Simulation summary

[PBEsol] AlSSe3W (Amm2): atomic volume = 21.1 A^3/atom
[LDA] O4ScTa (I-4m2), uniaxial strain ε = -1.5% along [001]: elastic strain energy = 1.431 meV/atom, uniaxial stress σ (positive in tension) = -2.052 GPa
[PET-OMAD-S (machine-learned potential)] LaNiSb (F-43m): atomic volume = 23.2 A^3/atom
[r²SCAN+SOC] SbSrZn (C2/m): electron effective mass m* = 0.37 m₀
[r2SCAN] Mg4ZnS2Te2Se (Cm): low-frequency dielectric constant = 7.5
[PBEsol] Be4S3O (Amm2): atomic volume = 12.7 A^3/atom
[r2SCAN] Sr3SbBr3 (Pm-3m): calculated band gap = 1.91 eV
[HSE06@PBE] rock-salt SrO (Fm-3m), at 12 GPa: calculated direct band gap = 4.947 eV; vs lab value: SrO (Fm-3m): smallest direct gap 5.79 eV (at X, at an unstated temperature, by optical measurements, on a single crystal)
[PBEsol] Hf2Si (I4/mcm), uniaxial strain ε = -2% along [110]: frequency of the lowest Γ-point optical mode (negative values denote imaginary frequencies) = 106.5 cm^-1
[PBEsol] Na2AgAuF4 (Pm) (remark: doubtful: the cell and its end members may not have kept one structure): excess enthalpy over a mechanical mixture of P21/m NaAgF2 and P21/m NaAuF2 = 16.02 meV/atom
[r2SCAN] Cs2SnCd2Te4 (C2/m): frequency of the lowest Γ-point optical mode (negative values denote imaginary frequencies) = 18.31 cm^-1, mean high-frequency relative permittivity = 7.043, zero-frequency electronic refractive index (directional average) = 2.654
[TASK] rock-salt InP (Fm-3m), (110) plane strained biaxially by -1%: calculated band gap = 0.00 eV; vs lab value: unstrained InP (phase not stated): band gap 1.35 eV (direct, approximate)
[r²SCAN-L] Al2AsB2PSb2 (C2): hole effective mass (harmonic mean over directions) = 0.247 m₀
[PBEsol] GeMg2PtSr (I4mm): frequency of the lowest Γ-point optical mode (negative values denote imaginary frequencies) = 83.67 cm^-1, ρ_ph(300 K) in the ab plane = 28.08 μΩ·cm, c-axis electron-phonon resistivity at 300 K = 8.638 μΩ·cm, dimensionless electron–phonon coupling λ_el-ph = 0.304, electron mean free path (EMFP) at 300 K = 10.99 nm
[HSE06] P2Te5 (Fdd2): calculated direct band gap = 1.315 eV
[r2SCAN] Zr3Pd4As4 (I-42m): E_form = -0.83 eV/atom